TiRh (P-6m2) was studied in SCAN, where its N(E) within ~0.2 eV of EF equals 1.365 states/eV per atom and its mean Fermi speed equals 2.747 10⁵ m/s.
A nanosheet of Bi₃P₄ was studied in DFT-LDA, where its workfunction equals 5.56 eV.
Within vdW-DF, Sr3V2O8 (R-3m) (+1.2% uniaxial strain along [0001]) is found to have an electron effective mass m* of 2.32 m_0.
WC₂ (P6₂22, hexagonal) was studied in GGA-PBE, where its formation energy equals 1.21 eV/atom.
Within GGA-PBEsol, a nanosheet of Sb₂Te₃ is found to have an IP of 4.98 eV.
Within GGA-PBE, Fe3NiSb3As5 (Pm) is found to have a mean atomic volume of 17.5 Å³/atom.
NbMo (Cmmm, orthorhombic) was studied in DFT-LDA, where its N(E) within ~0.2 eV of EF equals 0.598 states/eV per atom and its mean Fermi speed equals 8.070 10⁵ m/s.
Within optB88-vdW, ordered Sn₀.₇₅Si₀.₂₅O₂ (R3̄, rhombohedral) (-1% biaxial strain in the (0001) plane) is found to have a reciprocal of the direction-averaged inverse hole effective mass of 3.137 m_0, a strain-induced change in total energy of 3.240 meV atom⁻¹ and an average in-plane normal stress (+ tensile, − compressive) of -4.967 GPa.
Ge5SSeTe3 (Cm) was studied in GGA-PBE, where its mean atomic volume equals 25.7 Å³/atom.
NaLaRu2O6 (Amm2) (+2% biaxial strain in the (001) plane) was studied in GGA-PBE, where its net magnetization equals 0.14 μB/atom.
BaMg2Bi2 (P-3m1) (+1.5% biaxial strain in the (0001) plane) was studied in PBE0, where its theoretical lowest direct bandgap equals 1.525 eV.
Within GGA-PBE, Fe (I4/mmm, tetragonal) (-2.4% biaxial strain in the (110) plane) is found to have a unit cell dimension a of 2.421 Å, a c lattice constant of 3.592 Å, a ρ of 8.819 g/cm³, an average nearest-neighbor distance ⟨dNN⟩ of 2.421 Å, a minimum first-shell distance around Fe of 2.421 Å and a largest Fe–ligand distance in the first coordination shell of 2.510 Å. Experimentally, unstrained Fe (phase not stated) has a density of 7890 kg/m³, or 7.89 g/cm³ (150 K).
ordered Ga₀.₇₅Al₀.₂₅N (P3m1, trigonal) (+1% biaxial strain in the (0001) plane) was studied in PET-MAD-S 1.6 (machine-learned potential), where its strain-induced change in total energy equals 2.976 meV atom⁻¹ and its average in-plane normal stress (+ tensile, − compressive) equals 4.224 GPa.
Pb₂Sn₄Se₃Te₃ (P2/m, monoclinic) was studied in GGA-PBEsol, where its mean atomic volume equals 29.4 Å³/atom.
skutterudite PrOs₄P₁₂ was studied in GGA-PBEsol, where its mean atomic volume equals 15.4 Å³/atom.
Co2Si-type Ni₂Ge was studied in LDA (VWN), where its N(E) within ~0.4 eV of EF equals 0.467 states/eV per atom.
ordered Ba₀.₅Sr₀.₅O (R3̄m, rhombohedral) was studied in PBE+D3(BJ), where its mean atomic volume equals 27.1 Å³/atom.
ScCu₃In₂O₆ (C2/m, monoclinic) was studied in GGA-PBEsol, where its minimum first-shell distance around O equals 1.821 Å and its largest O–ligand distance in the first coordination shell equals 1.821 Å.
Within SevenNet-l3i5 (machine-learned potential), NaAuF₄ (I4/mcm, tetragonal) is found to have a mean atomic volume of 14.8 Å³/atom. Experiment gives it a volume of 13.90 Å³/atom (diffraction).
Within r2SCAN+D3(BJ), InGaNSb (Pmm2, orthorhombic) is found to have a N(E) within ~0.2 eV of EF of 0.269 states/eV per atom and a mean Fermi speed of 7.984 10⁵ m/s.
LiCuCl₂ (R3̄m, rhombohedral) was studied in r²SCAN, where its unit cell dimension a equals 3.628 Å, its c lattice constant equals 17.50 Å, its ρ equals 3.530 g/cm³, its average nearest-neighbor distance ⟨dNN⟩ equals 2.548 Å, its minimum first-shell distance around Cl equals 2.543 Å and its largest Cl–ligand distance in the first coordination shell equals 2.562 Å.
ordered Sn₀.₅Ge₀.₅O₂ (Cmmm, orthorhombic) (+2.4% uniaxial strain along [010], other dimensions held) was studied in PBE+D3, where its theoretical electronic band gap equals 0.26 eV.
GaAl₂BN₄ (Pmm2, orthorhombic) was studied in MACE-MPA-0 (machine-learned potential), where its incompressibility equals 213 GPa.
CrI₂ (P2₁, monoclinic) was studied in PBE+D3(BJ), where its largest on-site spin moment equals 3.385 Bohr magnetons. When CrI2 (Cmc21) is measured, the ordered moment is 2.95 μB (for Cr, 8 K, time-of-flight neutron powder diffraction).